Crystal & Symmetry & System & Theory & Remark & Result & measured \\
\hline
indium molybdenum oxide In₂MoO₆ & P4₂/mnm & - & r2SCANh & - & static permittivity 40.5 & - \\
tungsten digermanide & I4/mmm & (101) face & r²SCAN & - & work function 4.93 eV & - \\
HgAg₂GeSeS₃ & Cm & carriers: electrons & HSE06 & - & least vertical distance from the electrons' band to the next, near its edge, in HSE06, up to 5 eV 2.06 eV & - \\
TbNiIn2 & Cmcm & (112) surface, no spin & r2SCAN+rVV10 & - & surface energy 1.34 J/m² & - \\
GeSi7 & P-43m & - & strained cells' levels (r2SCAN, without spin-orbit coupling) & - & holes' deformation potential 3.2 eV & - \\
Y2Co3Ga9 & Cmcm & - & r²SCAN & - & energy of formation -0.46 eV per atom & - \\
Sr₄SbI₅ & C2/m & - & r2SCAN+rVV10 & - & calculated band gap 1.80 eV & - \\
Na₂H₄Te₂O₇ & P1̄ & - & HSE06 & - & calculated band gap 5.02 eV & - \\
tetragonal cupric chromite & I4₁/amd & temperature: 300, grain: 20, mass of: Cu, mass: 24.0 & Boltzmann equation in the hybrid HSE06, with Cu's mass set to 24 & without scattering by spins & lattice thermal conductivity along b at 300 K by the Boltzmann equation in HSE06, with one element's mass changed 10.60 W/(m K); lattice thermal conductivity along c at 300 K by the Boltzmann equation in HSE06, with one element's mass changed 7.66 W/(m K); mean lattice thermal conductivity in grains of 20 nm at 300 K by the Boltzmann equation in HSE06, with one element's mass changed 3.78 W/(m K) & - \\
Ca-Zn-Al compound CaZnAl₃ & I4mm & - & r²SCAN & - & energy of formation -0.31 eV per atom & - \\
lead lanthanum selenide PbLa₂Se₄ & I4̄2d & - & r2SCAN+rVV10 & - & net moment 0.00 μB per atom & - \\
Y-Bi compound Y₂Bi & I4/mmm & - & r2SCAN+rVV10 & - & largest atomic moment 0.43 μB; magnetisation 0.16 T; size of the spin polarisation at Fermi level 7 %; lead of parallel spins over the best other order 10 meV per magnetic atom & - \\
titanium chromium germanide Ti₄CrGe₃ & I4/mcm & - & r²SCAN & - & shear modulus 85 GPa; Young's modulus 211 GPa & - \\
barium tin phosphide BaSn₂P₂ & R3̄m & - & HSE06 & - & calculated least direct gap 0.22 eV; calculated band gap with spin-orbit coupling 0.18 eV & - \\
Pb₃GeO₅ & P2₁ & - & r²SCAN & - & bulk modulus 30 GPa & - \\
Ag2Se3 & Fdd2 & - & r2SCAN+rVV10 & - & density 6.09 g/cm³; energy above competing phases 97 meV/atom; cohesive energy 2.89 eV/atom & - \\
SbAs₃Te₆ & P2₁/m & - & r2SCAN+rVV10 & - & net moment 0.00 μB per atom & - \\
Pb2(BO3)Br & P321 & - & r²SCAN & - & density 6.27 g/cm³; energy above competing phases -23 meV/atom; cohesive energy 4.88 eV/atom & - \\
α-WLa₂O₆ & - & - & r²SCAN & - & volume 15.1 Å³ per atom & volume = 15.04 Å³/atom (298 K, diffraction) \\
wurtzite-stannite CdLi₂GeS₄ & - & - & HSE06 & - & calculated least direct gap 3.46 eV & optical gap = 3.1 eV (diffuse-reflectance spectroscopy) \\
B8 baria & - & - & HSE06 & - & calculated least direct gap 3.84 eV & BaO (NaCl type, Fm-3m): smallest direct gap = 3.98 eV (single crystal, 2 K, direct gap at X point) \\
ordered CuIn₀.₅Ga₀.₅Te₂ & I4̄ & - & strained cells' levels (r2SCAN, without spin-orbit coupling) & - & holes' deformation potential 2.5 eV & - \\
Mo-Al compound MoAl₄ & Cm & (111̄) face & r²SCAN & - & surface energy 1.56 J/m² & - \\
CrOF & Pmmn & - & r2SCAN+rVV10 & - & net moment 0.00 μB per atom & - \\